formula & symmetry & case & method & result & observed \\
\hline
NbTaBaO$_{6}$ & P$\bar{6}$ & - & DFT (PBEsol) & ρ 6.09 g/cm3 & - \\
Li3SbS4 & Pmn21 & - & a switching path & intrinsic coercive field 32.2 MV/cm; ratio of the ideal switching field to the depolarizing field P/ε0 4.91 % & - \\
NbHgS$_{2}$ & Pmc2$_{1}$ & - & r2SCAN+rVV10 & minimum plasma energy over polarizations 1.13 eV; flat-surface solar absorptance 61 %; −Re(ε)/Im(ε) at a wavelength of 633 nm 0.00; reflectance R at λ = 633 nm 21 % & - \\
Sr3Cu2O4Br2 & I4/mmm & - & r2SCAN, from the optical spectrum & plasma frequency of the conduction electrons 2.93 eV & - \\
ScCu2Si2 & I4/mmm & - & DFT (PBEsol) & minimum eigenvalue of the electron-phonon resistivity tensor ρ$_{e}$-ph at 300 K 9.44 μΩ·cm; electrical resistivity anisotropy ratio (max/min) 1.12; electron-phonon resistivity at 77 K in the Ziman approximation 1.11 μΩ·cm; phonon-limited temperature coefficient of resistivity α (300 K) 0.393 % per K; Drude transport lifetime τ$_{tr}$ at T = 300 K 25.1 fs; PBEsol plasma energy 4.46 eV & - \\
Na4Sn3O8 & P4132 & - & DFT (r2SCAN) & clamped-ion dielectric permittivity ε(∞) 3.14; frequency of the lowest-lying optical mode 78 1/cm; ω$_{max}$(Γ) with LO–TO splitting 624 1/cm; in-phase vibration frequency of Na and its periodic replicas 221 1/cm & - \\
parkerite-type Bi$_{2}$Pd$_{3}$Se$_{2}$ & - & - & r2SCAN+rVV10 & maximum plasma energy ħω_p 3.95 eV; ω$_{p}$,max/ω$_{p}$,mid 1.1 & - \\
AlNa$_{3}$F$_{6}$ & R3 & - & hybrid DFT (HSE06) & computed band gap 9.3 eV & - \\
KP$_{2}$N$_{3}$F$_{2}$ & Pnc2 & - & hybrid DFT (HSE06) & computed band gap 6.3 eV & - \\
GaLuF$_{6}$ & Fm$\bar{3}$m & - & DFT (r2SCAN) & net magnetization 0.0 μB/atom & - \\
Hg$_{4}$Ca$_{3}$Po & R$\bar{3}$m & - & DFT (PBEsol) & enthalpy of formation -0.7 eV atom⁻¹ & - \\
Na2ZnS2 & Ibam & - & r2SCAN+rVV10 & V/N 20 Å3/atom & - \\
InF$_{3}$ & R$\bar{3}$c & temperature: 300 & DFT (r2SCAN) & four-phonon (4ph) share of scattering among the phonons responsible for heat transport at 300 K from the Peierls–Boltzmann equation in r2SCAN 16 %; κ-weighted median phonon MFP (r2SCAN, BTE, 300 K) 14.4 nm & - \\
PdMg$_{2}$O$_{4}$ & Imma & - & hybrid DFT (HSE06) & computed lowest direct bandgap 2.53 eV & - \\
NaAlSi3O8 & P-4 & - & hybrid DFT (HSE06) & computed band gap 7.0 eV & - \\
ZnMgCaN$_{2}$ & P$\bar{3}$m1 & - & DFT (r2SCAN) & ε(0) 18 & - \\
Be$_{4}$CuV & R$\bar{3}$m & - & DFT (r2SCAN) & net magnetization 0.0 μB/atom & - \\
Ca4BN3H2 & R-3m & - & DFT (r2SCAN) & net magnetization 0.0 μB/atom & - \\
SeBr$_{2}$Cl$_{2}$ & I$\bar{4}$2m & gap: HSE06, wavelength: 589, thickness: 500 & HSE06 (with r2SCAN's spin-orbit coupling added) & computed band gap with SOC 3.19 eV; computed lowest direct gap minus fundamental gap (SOC included) 0.11 eV & - \\
CdSb$_{7}$As & Cm & nonmagnetic calculation & r2SCAN+rVV10 & V/N 29 Å3/atom & - \\
orthorhombic LiCaLaSe3 & Imm2 & - & r2SCAN+rVV10 & ε(0) 22 & - \\
WTeO$_{5}$ & P4 & - & DFT (r2SCAN) & ρ 6.32 g/cm3; decomposition energy (negative if stable) 114 meV per atom; cohesive energy per atom 5.15 eV atom⁻¹ & - \\
Ca$_{6}$La$_{6}$O$_{27}$B$_{8}$ & Cm & - & DFT (r2SCAN) & net magnetization 0.0 μB/atom & - \\
BiBr$_{3}$ & R$\bar{3}$ & - & HSE06+D3 & V/N 34 Å3/atom & BiBr3 (C2/m): volume 36.37 Å³/atom (diffraction) \\
PbHg$_{2}$ & P6$_{2}$22 & - & a learned potential, harmonic, on a structure that the potential relaxed and DFT didn't & lowest Γ-point optical phonon frequency from a machine-learned potential (negative if imaginary) 1 1/cm; MLIP highest zone-center phonon frequency without the non-analytical correction 84 1/cm; phonon ω$_{min}$ over cell-doubling q (ML potential, < 0 if imaginary) -2 1/cm; highest phonon frequency from a machine-learned interatomic potential 91 1/cm & - \\
CsICl & I4/mmm & element: Cs & PET-MAD, harmonic (on a structure that the potential relaxed and DFT didn't) & lowest Γ-point optical phonon frequency from a machine-learned potential (negative if imaginary) 26 1/cm; MLIP highest zone-center phonon frequency without the non-analytical correction 193 1/cm; phonon ω$_{min}$ over cell-doubling q (ML potential, < 0 if imaginary) 10 1/cm; frequency of the most unstable phonon mode with a machine-learned interatomic potential (negative, or 0 if all modes are stable) 0 1/cm; highest phonon frequency from a machine-learned interatomic potential 193 1/cm; ⟨ω$_{ph}$⟩ (ML potential) 80 1/cm & - \\
BiCa$_{2}$O$_{2}$Br$_{3}$ & Cmcm & - & PBE+D3 & V/N 24 Å3/atom & - \\
In3SeBr3 & Pmc21 & - & r2SCAN+rVV10 & enthalpy of formation -0.7 eV atom⁻¹ & - \\
In$_{2}$CdI$_{4}$ & P2$_{1}$ & - & r2SCAN+rVV10 & pressure derivative of the average refractive index (dn/dP) 122.69 10⁻³ per GPa; largest stress-optical coefficient 112.82 per TPa; maximum M$_{2}$ (longitudinal acoustic mode) 459.2 10⁻¹⁵ s³/kg; Brillouin figure (n⁷p²/ρv)_max 4623.9 10⁻⁹ m² s/kg & - \\
ordered Na$_{0.5}$Li$_{2.5}$Sb & P4/mmm & - & DFT (r2SCAN) & ε(0) 25 & - \\
AlMg$_{2}$LiO$_{4}$ & Cmmm & - & DFT (r2SCAN) & net magnetization 0.0 μB/atom & - \\
SnNa$_{5}$Sb$_{4}$ & P4/m & - & r2SCAN+rVV10 & net magnetization 0.0 μB/atom & - \\